In$_6$As$_5$Sb (No. 6), neutral Sb self-interstitial ($\mathrm{Sb_{i}}$), supercell size: 24 atoms by r²SCAN => largest host-atom relaxation distance 1.216 angstrom
CoPtNiAl$_3$ (No. 12), Pd at the Pt position ($\mathrm{Pd_{Pt}}$), 1 of 4 replaced by GGA-PBE => ΔE$_{sub}$ 0.3 eV
RuIr (No. 187) by GGA-PBEsol => cell length a 2.711 angstrom, c-axis length 4.299 angstrom, ρ 17.80 g/cc, average distance from each atom to its closest neighbor 2.659 angstrom, minimum interatomic distance 2.659 angstrom
LaSbTe (P4/nmm), (100) surface, 10.9 Å film by GGA-PBEsol => E$_{surf}$ 0.9 J m-2
Ga$_2$AlN$_2$P (No. 8), Sn at the P position ($\mathrm{Sn_{P}}$) (site 1 of 2), 1 of 6 replaced by GGA-PBE (remark: doubtful) => ΔE$_{sub}$ 2.8 eV
zinc-blende boron monophosphide, (110) slab, 14.4 Å thin film by GGA-PBEsol => electron affinity 5.2 eV
HgGeSe$_2$ (No. 31) by GGA-PBE (remark: doubtful: it relaxed to a cell whose proportions differ from the given one's by over 8%) => polycrystalline transverse sound velocity 1.500 km/s, elastic Debye temperature θ$_D$ 165.2 K
Ge$_2$SeTe (No. 8) by GLLB-SC => calculated band gap 0.9 eV
ScIn$_2$AlN$_4$ (No. 111), Cd at the In position ($\mathrm{Cd_{In}}$), Cd doping level: 6.25% by GGA-PBE => total magnetic moment per cell 1 Bohr magnetons, max. atomic spin moment m$_s$ 0.114 Bohr magnetons
anatase-type ZrO2 (I41/amd), (110) surface, 7.1 Å film by RPBE => electron affinity 2.4 eV [experimental value: ZrO2 (phase not stated): electron affinity = 2.07 eV]
AgCuAs2Te2 (Pmn21) by GGA-PBE => calculated band gap 0.0 eV
PdCo$_2$S$_4$ (No. 227) by LDA => mean atomic volume 15 Å³/atom
Tl$_3$ClBr$_2$ (No. 187) by RPBE => calculated maximum bandgap in the neighbourhood of the Fermi energy 2.084 eV, calculated E$_{gap}$ (HOMO-LUMO) 2.084 eV
Mg$_2$InGa$_3$O$_8$ (No. 166), neutral O self-interstitial ($\mathrm{O_{i}}$), supercell size: 28 atoms by GGA-PBEsol => largest host-atom relaxation distance 0.826 angstrom
CoNi$_2$Si$_6$ (No. 164), neutral Ni vacancy ($\mathrm{V_{Ni}}$), supercell size: 36 atoms by GGA-PBE => average outward breathing displacement of the defect's nearest neighbours -0.109 angstrom, largest host-atom relaxation distance 0.136 angstrom
GeSi2N4 (P21/m), (010) surface, 4.4 Å film by LDA => ionization energy 6.3 eV
ScInN$_2$ (No. 123) by HSE06 => calculated direct gap E$_g$,dir 2.104 eV
Sr$_3$ZrTiRuO$_9$ (No. 156) by r²SCAN (remark: doubtful: the cell and its end members may not have kept one structure) => mixing energy relative to Sr$_3$Ti$_2$RuO$_9$ and Sr$_3$Zr$_2$RuO$_9$ in the P$\bar{3}$m1 structure 1.354 meV/atom
SrCu$_2$As$_2$ (No. 139), (101) slab, 3.9 Å thin film by GGA-PBEsol => N(E) within ~0.2 eV of E$_F$ 0.342 states/eV per atom
CaMgTe$_2$ (No. 156), (11$\bar{2}$0) slab, 11.8 Å thin film by GGA-PBEsol => ionization energy 5.3 eV
Nb$_2$SSe$_3$ (No. 156), neutral Se vacancy ($\mathrm{V_{Se}}$) (site 3 of 3), supercell size: 24 atoms by PBE+D3(BJ) => average outward breathing displacement of the defect's nearest neighbours 0.157 angstrom, largest host-atom relaxation distance 0.438 angstrom
α-Ta2C (P-3m1), (10-10) surface, 5.4 Å film by GGA-PBE => N(E) within ~0.2 eV of E$_F$ 1.005 states/eV per atom
1T-TiTe2 (P-3m1), sheet, 1 layer by vdW-DF-C09 => WF 4.9 eV [experimental value: TiTe2 (1T-CdI2 type, P-3m1): work function = 5.5 eV ((001) face, very-low-energy electron diffraction)]
InAuSb$_2$ (No. 156), (11$\bar{2}$0) slab, 8.6 Å thin film by GGA-PBEsol => average distance from each atom to its closest neighbor 2.689 angstrom, geometric slab thickness excluding atomic radii 7.809 angstrom, minimum interatomic distance 2.645 angstrom